Calculated properties

- CsPbI₂Br [P4/mmm]: revPBE+D3 volume per atom 48 A^3/atom; vs lab value: CsPbI2Br (P21/m): volume 48.16 Å³/atom (295 K, diffraction)
- TaWSSe₃ [Pm], +1.5% strain applied along the [100] axis: PBE+D3(BJ) volume per atom 20 A^3/atom